Compound & Symmetry & Case & Theory & Average volume per atom [A^3/atom] & measured \\
\hline
Mg₆SeTe₅ & R3 & - & MACE-MPA-0+D3(BJ) (machine-learned potential) & 31.7 & - \\
In₂GeS & I4̄2d & - & HSE06 & 27.9 & - \\
Al₃Ru₂Mg & P4/mmm & - & PET-OMAD-S (machine-learned potential) & 14.6 & - \\
SnCoMnTi & F4̄3m & +1.5% biaxial strain in the (001) plane & r²SCAN-L & 14.1 & - \\
Mg4Te3O & P-43m & - & LDA & 25.1 & - \\
lithium niobite (NbLiO₂) & - & - & LDA+U & 9.1 & volume 9.66 Å³/atom (diffraction) \\
AlGaIn₂P₄ & P4̄m2 & - & LDA & 22.1 & - \\
Cu3AgGe2S4Te2 & P1 & - & PBE0-1/3+SOC & 22.2 & - \\
Au₂Ba₄AsP & P2/m & - & r2SCAN & 37.4 & - \\
LiAgNaSb & P6₃mc & +1% biaxial strain in the (0001) plane & AM05 & 21.9 & - \\
V₃WC₄ & Pmm2 & - & HSE06 & 9.3 & - \\
TlNO₃ & R3m & - & SevenNet-0 (machine-learned potential) & 18.1 & TlNO3 (Pnma): volume 15.61 Å³/atom (300 K, diffraction) \\